DFT results

In the lab, ZrSe2 (P-3m1) shows a smallest direct gap of 1.61 eV.
Q: What does r2SCAN give for ZrSe2 (Pnma)?
A: The calculated minimum direct energy gap is 0.420 eV.